Computed values

r²SCAN gives NaGdCd10O8S4 (space group P1) a rigidity modulus of 14 GPa and an elastic modulus (E) of 40 GPa. a learned potential (on structures that it relaxed and DFT didn't) predicts that V2O5 (space group P4/n) (ion: H, by: interstitial, directions: 3) has an energy barrier for interstitial hydrogen migration in three dimensions from a machine-learned interatomic potential of 0.27 eV. In the lab, TiAu2 (I4/mmm) shows a volume of 16.74 Å³/atom (diffraction). r²SCAN predicts that TiAu2 (space group I4/mmm) has a V/N of 16.9 A^3/atom. r²SCAN+rVV10 gives AgS2 (space group Pa-3) a ΔHf of -0.09 eV atom⁻¹. r²SCAN gives La3Si2O (space group C2/c) a V/N of 25.3 A^3/atom. r²SCAN predicts that Hf9ZrInGa3C6Sb (space group P3m1) has a ΔHf of -0.84 eV atom⁻¹. r²SCAN gives HfGeSi (space group Cmcm) a V/N of 17.0 A^3/atom. r²SCAN gives the (-112) surface of DyYGaAlO6 (space group P-1) a surface energy σ of 1.56 J/m².